Simulation summary

DFT (PBE) gives a sheet of Sb2STe2 (+1.2% biaxial strain in its plane) a hole mass (harmonic mean over directions) of 1.122 m_e, an energy relative to the unstrained cell of 1.128 meV/atom and a mean in-plane stress, positive in tension of 0.497 N/m.

MACE-MPA-0 (machine-learned potential) gives PbSrSn2O6 (Fm-3m) a shear modulus (Hill average) of 78.88 GPa, a Young's modulus (Hill average) of 197.6 GPa, an elastic constant C11 of 250.7 GPa, an elastic constant C12 of 74.56 GPa, an elastic constant C44 of 73.29 GPa and a Poisson's ratio (Hill average) of 0.253.

PET-OMAD-S (machine-learned potential) gives rhombohedral TiSiO4 (R-3m) (external pressure of 8 GPa) a volume of 19.0 Å³ per atom.

DFT (PBEsol) predicts that Cs2AgBiBr6 (Fm-3m) (-2.25% uniaxial strain along [111], other dimensions held) has a hole mass (harmonic mean over directions) of 0.332 m_e, an energy relative to the unstrained cell of 2.213 meV/atom and a uniaxial stress, positive in tension of -0.869 GPa.

r2SCAN meta-GGA gives TiNb2MoN4 (P3m1) (+0.5% biaxial strain in the (11-20) plane) a strain normal to the (11-20) plane of -0.345 %.

DFT (PBE) gives In3Al3As2Sb4 (Cm) a lattice constant a of 19.28 Å, a lattice constant b of 4.440 Å, a lattice constant c of 8.909 Å, a density of 4.763 g/cm³, a mean distance to the nearest neighbour of 2.662 Å and a β of the conventional cell of 103.8 °.

PBE+U gives Ca2CrSbO6 (P21/m) a volume of 12.0 Å³ per atom.

DFT (PBEsol) gives CsSr2AsCl2 (P-6m2) (+2.25% shear strain between [0001] and [1-100]) an energy relative to the unstrained cell of 0.607 meV/atom and a shear stress of 0.259 GPa.

DFT (PBEsol) gives tetragonal potassium copper vanadium nitride (KCuVN2) (P-4m2) (under uniaxial strain of -2% in the [110] direction) a mean transverse strain of 0.239 %.

DFT-LDA predicts that Hf2MoWFe8 (P3m1) (remark: doubtful) has a density of states within about 0.4 eV of the Fermi level of 1.412 states/eV per atom, a spin polarisation near the Fermi level of 0.07 % and a largest spin moment on one atom of 0.530 μB.

PBE0@PBE predicts that orthorhombic ZnSiN2 (external pressure of 5 GPa) has a calculated band gap of 5.83 eV.

DFT (PBE) predicts that trigonal CeOTe (P3m1) ((11-20) biaxial strain, ε = +1.6%) has a net magnetic moment of 0.02 μB per atom.

DFT (PBEsol) gives tetragonal titanium oxide (TiO2) (P4_2/mnm) (with the lattice vectors of ZrO2) a mean distance to the nearest neighbour of 2.067 Å and a mean distance from the Ti site to its 6 nearest neighbours of 2.095 Å.

r2SCAN meta-GGA gives monoclinic tungsten titanium ruthenium oxide (WTiRu2O8) (P2/m) (under uniaxial strain of -0.75% in the [001] direction) a lattice constant a of 4.773 Å, a lattice constant b of 2.867 Å, a lattice constant c of 9.416 Å, a density of 7.242 g/cm³, a mean distance to the nearest neighbour of 1.945 Å and a shortest distance from Ti to its first shell of neighbours of 1.928 Å.

HSE03 predicts that cubic lithium bismuth niobium oxide (Li2BiNbO6) (Fm-3m) (with the lattice vectors of Li2TaNbO6) has a calculated smallest direct gap of 2.999 eV.

CHGNet 0.3.0 (machine-learned potential) predicts that tetragonal CaH2GeO4 (I-42d) has a volume of 10.5 Å³ per atom.

r2SCAN+rVV10 predicts that Ge2P2Te5 (P-3m1) has a calculated smallest direct gap of 0.284 eV.

rev-vdW-DF2 gives CdWMoO6 (P-421m) a formation energy of -1.92 eV per atom.

DFT (PBEsol) predicts that orthorhombic ordered Mg0.6Zn0.4S (Immm) (remark: doubtful) has a mean electron effective mass of 0.34 electron masses.

rev-vdW-DF2 gives tetragonal tin lead oxide (SnPbO2) (P4/nmm) a volume of 19.3 Å³ per atom.

SevenNet-l3i5 (machine-learned potential) predicts that 2H-VSe2 (remark: doubtful: it includes the strain energy of another functional's geometry) has an energy relative to the octahedral (1T) structure of -48.77 meV/atom.

DFT (PBE) predicts that orthorhombic ScBSb2 (Amm2) has a density of states within about 0.4 eV of the Fermi level of 0.488 states/eV per atom.

DFT-LDA predicts that L12 PdCu3 (Pm-3m) ((001) biaxial strain, ε = +2%) has a volume of 11.9 Å³ per atom. In the lab, unstrained PdCu3 (Pm-3m) shows a volume of 12.56 Å³/atom (diffraction).

r2SCAN meta-GGA gives AgFe2F7 (C2/c) a net magnetic moment of 0.00 μB per atom.

PBEsol+D3(BJ) predicts that 1T-SnSe2 (P-3m1) ((0001) biaxial strain, ε = +1%) has an energy relative to the unstrained cell of 1.595 meV/atom and a mean in-plane stress, positive in tension of 1.053 GPa.

DFT (PBE) gives FeZnSSe (Cm) (on the lattice of MnZnSSe) a mean distance to the nearest neighbour of 2.399 Å and a mean distance from the Fe site to its 4 nearest neighbours of 2.421 Å.

DFT (PBEsol) predicts that trigonal titanium sulfide (TiS2) (P-3m1) ((0001) biaxial strain, ε = +3%) (remark: doubtful) has a density of states within about 0.2 eV of the Fermi level of 0.160 states/eV per atom.

r2SCAN meta-GGA predicts that orthorhombic titanium nickel silicide (Ti3NiSi8) (Cmmm) (with the lattice vectors of Co3NiSi8) has a calculated band gap of 0.00 eV.

revPBE gives rock-salt HfB (Fm-3m) (remark: without LO-TO splitting) a highest zone-center phonon frequency of 446 cm⁻¹.

PBE+D3(BJ) predicts that monoclinic aluminum tin oxide (Al4SnO8) (C2/m) ((001) biaxial strain, ε = +0.75%) has a calculated band gap of 3.42 eV.

DFT (PBEsol) gives tetragonal Ga4SbAs2P (P-42m) ((001) biaxial strain, ε = +1%) a volume of 23.9 Å³ per atom.

DFT (PBE) gives orthorhombic barium titanium tin oxide (Ba3Ti2SnO9) (Pmm2) (remark: doubtful: it includes the strain energy of another functional's geometry) a formation energy of -2.72 eV per atom.